DFT results

mBEEF gives Te substituting for As in CoAsS in Pca21 (1 in 8) a computed widest DOS gap near the Fermi level E_F of 0.778 eV and a computed E_LUMO − E_HOMO of 0.000 eV. Measurements on undoped CoAsS (cobaltite, Pca21) find a band gap of 0.6 eV (298 K).
LDA gives calcium vanadium nitride (Ca3VN3) in Cmcm, No. 63 a computed widest DOS gap near the Fermi level E_F of 0.497 eV and a computed E_LUMO − E_HOMO of 0.497 eV.
HSE06 gives a Hf dopant on a Cu site in MoCuO4-III (1 in 4) (remark: not the ground state; doubtful) a computed widest DOS gap near the Fermi level E_F of 0.534 eV.
r²SCAN predicts that Sr substituting for Pb (6-fold site) in Pb3O4 in P42/mbc (1 in 12) (remark: doubtful: the moment doesn't fit the electron count, so bands are partly filled on this k-mesh) has a computed widest DOS gap near the Fermi level E_F of 1.282 eV and a computed E_LUMO − E_HOMO of 0.000 eV. Measurements on undoped Pb3O4 (red lead, P42/mbc) find a band gap of 2.25 eV.
HISS predicts that a Ga dopant on an In site in scandium indium manganese oxide (ScInMn2O6) in R3, No. 146 (1 in 4) (remark: doubtful) has a computed widest DOS gap near the Fermi level E_F of 1.485 eV.
HSE06 predicts that a S dopant on an O site in 3R-GaCuO2 (3.12% S) has a computed widest DOS gap near the Fermi level E_F of 2.410 eV and a computed E_LUMO − E_HOMO of 2.410 eV. In experiments on undoped GaCuO2 (R-3m), the band gap is 2.55 eV (powder, optical absorption).
MN12-SX predicts that As substituting for P in AlPSe3 in C2/m (1 in 6) has a computed widest DOS gap near the Fermi level E_F of 1.745 eV and a computed E_LUMO − E_HOMO of 1.745 eV.
HSE06 predicts that a neutral In vacancy (site 3 of 3) in a sheet of ordered In0.875Ga0.125Se (32-atom cell) has a computed widest DOS gap near the Fermi level E_F of 1.259 eV and a computed E_LUMO − E_HOMO of 0.000 eV.
r2SCAN+D3(BJ) gives ZrSSe in P3m1, No. 156 a computed widest DOS gap near the Fermi level E_F of 0.585 eV and a computed E_LUMO − E_HOMO of 0.585 eV. When ZrSSe (P-3m1) is measured, the band gap is 1.46 eV (single crystal, n-type, approximate).
HSE06+D3(BJ) predicts that ordered ZrBr1.5Cl1.5 in P-62m, No. 189 has a computed widest DOS gap near the Fermi level E_F of 1.473 eV and a computed E_LUMO − E_HOMO of 1.073 eV.
r2SCAN+D3(BJ) predicts that a Bi dopant on a Te site (site 1 of 3) in α-As2Te3 in C2/m, No. 12 (5.56% Bi) has a computed widest DOS gap near the Fermi level E_F of 0.474 eV and a computed E_LUMO − E_HOMO of 0.000 eV. When undoped As2Te3 (C2/m) is measured, the band gap is 0.43 eV.
PBE0-1/3 predicts that tetragonal PbTiO3 in P4mm has a computed widest DOS gap near the Fermi level E_F of 4.603 eV and a computed E_LUMO − E_HOMO of 4.603 eV.
HSE06 predicts that an I dopant on a Br site (next to 1 Li) in lithium tin bromide (LiSnBr3) in P-1, No. 2 (1 in 18) has a computed widest DOS gap near the Fermi level E_F of 3.310 eV and a computed E_LUMO − E_HOMO of 3.310 eV.
HSE06 gives a Bi dopant on a Nb site in orthorhombic perovskite NbKO3 (1 in 6) a computed widest DOS gap near the Fermi level E_F of 2.790 eV and a computed E_LUMO − E_HOMO of 2.790 eV.
r2SCANh gives a Zn dopant on an Al site in cesium aluminum fluoride (CsAlF4) in P-62m, No. 189 (1 in 6) a computed widest DOS gap near the Fermi level E_F of 7.541 eV, a computed E_LUMO − E_HOMO of 1.220 eV, a total spin magnetic moment of the cell of 1 μB and a largest local magnetic moment (spin contribution) of 0.283 μB.
r²SCAN predicts that a neutral As vacancy in NaSeAsS in Cc (32-atom cell) has a computed widest DOS gap near the Fermi level E_F of 0.426 eV and a computed E_LUMO − E_HOMO of 0.426 eV.
evGW0@r2SCAN gives CaGe2O5 in P-1, No. 2 a computed widest DOS gap near the Fermi level E_F of 5.495 eV and a computed E_LUMO − E_HOMO of 5.495 eV.
HSE06 gives Sn substituting for P in MgMn2P2O8F2 in P-1 (1 in 4) a computed widest DOS gap near the Fermi level E_F of 3.004 eV, a computed E_LUMO − E_HOMO of 3.004 eV, a total spin magnetic moment of the cell of 1 μB and a largest local magnetic moment (spin contribution) of 3.427 μB.
DD-r2SCANH predicts that neutral antisite Ge on the Si sublattice in Mg2GeSi2O8 in C2/m, No. 12 (26-atom cell) has a computed widest DOS gap near the Fermi level E_F of 6.794 eV and a computed E_LUMO − E_HOMO of 6.794 eV.
revPBE0 gives cubic elpasolite HoNaRb2F6 (remark: doubtful) a computed widest DOS gap near the Fermi level E_F of 8.406 eV and a computed E_LUMO − E_HOMO of 8.406 eV.
PBEsol+D3(BJ) predicts that Ge substituting for As (site 1 of 2) in InGa5P3As3 in Pmm2 (1 in 6) has a computed widest DOS gap near the Fermi level E_F of 0.435 eV and a computed E_LUMO − E_HOMO of 0.000 eV.
GW (G0W0 from HSE06) gives Pb substituting for Ba (8-fold site) in Ba2Sc2O5 in P4/mmm (1 in 8) a computed widest DOS gap near the Fermi level E_F of 3.439 eV and a computed E_LUMO − E_HOMO of 3.439 eV.
r²SCAN gives Sn substituting for In in InAl2NP2 in Imm2 (1 in 5) (remark: doubtful: the moment doesn't fit the electron count, so bands are partly filled on this k-mesh) a computed widest DOS gap near the Fermi level E_F of 0.634 eV and a computed E_LUMO − E_HOMO of 0.000 eV.
HSE06 predicts that neutral antisite Se on the Bi sublattice (site 2 of 2) in bismuth selenide (Bi2Se3) in P2_1/m, No. 11 (40-atom cell) (remark: doubtful: a missing or small moment may come from starting with too little spin, or none) has a computed widest DOS gap near the Fermi level E_F of 0.869 eV and a computed E_LUMO − E_HOMO of 0.000 eV. In the lab, undoped Bi2Se3 (tetradymite, R-3m) shows a band gap of 0.27 eV (298 K).
PBEsol predicts that neutral antisite Cr on the P sublattice in VCrP2O8F2 in P-1, No. 2 (28-atom cell) (remark: doubtful) has a computed widest DOS gap near the Fermi level E_F of 1.000 eV.
PBEsol gives a Te dopant on a Cl site in sodium indium chloride (Na3InCl6) in R-3, No. 148 (1 in 18) a computed widest DOS gap near the Fermi level E_F of 1.826 eV and a computed E_LUMO − E_HOMO of 0.343 eV.
r²SCAN predicts that a neutral H vacancy in HCoO2 in R-3m, No. 166 (64-atom cell) (remark: doubtful: the cell's symmetry or starting geometry may have kept it from a lower structure) has a computed widest DOS gap near the Fermi level E_F of 1.236 eV and a computed E_LUMO − E_HOMO of 0.343 eV.
HSE06 predicts that neutral Li at an interstitial site in Al2In3NP4 in Cm, No. 8 (30-atom cell) has a computed widest DOS gap near the Fermi level E_F of 1.138 eV and a computed E_LUMO − E_HOMO of 0.000 eV.
evGW0@r2SCAN gives a Mn dopant on an As site (6-fold site) in As2Se3 in C2/m, No. 12 (1 in 12) (remark: doubtful) a computed widest DOS gap near the Fermi level E_F of 0.675 eV and a computed E_LUMO − E_HOMO of 0.675 eV. Measurements on undoped As2Se3 (amorphous) find an optical gap of 1.8 eV (300 K, optical absorption).
HSE06 predicts that silver cadmium tin telluride (Ag2CdSnTe4) in I-42m, No. 121 has a computed widest DOS gap near the Fermi level E_F of 0.586 eV and a computed E_LUMO − E_HOMO of 0.586 eV.
vdW-DF3-opt1 predicts that As substituting for Se (site 2 of 5) in Cd5ZnSe5Te in P1 (1 in 10) has a computed widest DOS gap near the Fermi level E_F of 0.307 eV and a computed E_LUMO − E_HOMO of 0.000 eV.
PBEsol predicts that a Se dopant on an O site (site 3 of 3) in hexagonal perovskite Nb4Ba5O15 (1 in 15) has a computed widest DOS gap near the Fermi level E_F of 1.204 eV and a computed E_LUMO − E_HOMO of 1.204 eV. In the lab, undoped Nb4Ba5O15 (P-3m1) shows a band gap of 3.78 eV (powder, diffuse reflectance).